At the HISS level, Li3PTe4 in #121 shows an atomic volume of 29 Å³/atom.
According to r2SCAN, TiWC in #109 has an atomic volume of 12 Å³/atom.
At the PBEsol level, FrCsAt2 in #123 (biaxially strained by -0.8% in the (001) plane) shows a strain energy Es of 0.498 meV per atom and a ⟨σ∥⟩ (tension positive) of -0.201 GPa.
At the rVV10 level, Bi3AlSe6 in R3m shows a formation enthalpy of -0.4 eV atom⁻¹.
According to SevenNet-0 (machine-learned potential), Sr2LuAsO6 in C2/m (remark: without LO-TO splitting) has a top zone-centre optical mode of 748 cm⁻¹.
As measured, unstrained AlB2 (hexagonal AlB2-type, P6/mmm) has a highest zone-centre phonon of 980 cm⁻¹ (Raman scattering). At the PBEsol level, AlB2 in P6/mmm (+0.5% uniaxial strain along [0001]) (remark: without LO-TO splitting) shows a top zone-centre optical mode of 987 cm⁻¹.
At the r2SCAN level, ZrNbGe2Sb2 in #99 shows an atomic volume of 20 Å³/atom.
At the PBEsol level, MgNi2Si2 in #139 (remark: without LO-TO splitting) shows a top zone-centre optical mode of 473 cm⁻¹.
At the PBEsol level, Ba2SrMoO6 in #225 (remark: doubtful: two programs disagree under PBEsol) shows a Voigt–Reuss–Hill shear modulus of 30.23 GPa, a Hill-averaged Young's modulus of 83.39 GPa and a Voigt-Reuss-Hill Poisson ratio ν_VRH of 0.379.
At the r2SCAN level, ZnCd2Al2S6 in #1 (remark: without LO-TO splitting) shows a top zone-centre optical mode of 439 cm⁻¹.
At the CHGNet 0.3.0 (machine-learned potential) level, MgZnPbSnS4 in P2/m (+2.4% uniaxial strain along [010]) shows a lowest zone-centre optic mode frequency (negative when imaginary) of -64.32 cm⁻¹.
According to SCAN+rVV10, Ti3MoSi2 in P-3m1 (remark: doubtful: it includes the strain energy of another functional's geometry) has a formation enthalpy of -0.6 eV atom⁻¹.
At the MEAM (force field) level, D022 VNi3 in #139 (strained +1.12% in shear between [100] and [001]) shows a strain energy Es of 0.492 meV per atom and a tangential stress of 1.173 GPa.
According to PBEsol+SOC, Li2CrOCl5 in Cm has a largest atomic spin magnetic moment of 1.013 μ_B and a maximum absolute site-resolved orbital moment m_orb of 0.013 μ_B.
According to PBEsol+DMFT, antiperovskite Co3InN has a highest long-lived on-site d-electron moment in the paramagnetic (PM) phase of 0.557 μ_B, a largest instantaneous d-shell magnetic moment of 1.496 μ_B and a QP mass enhancement of 2.167.
According to HSE06, Li3BrICl in #9 (biaxially strained by -0.75% in the (100) plane) has a calculated lowest direct band-gap energy E_dir of 5.478 eV.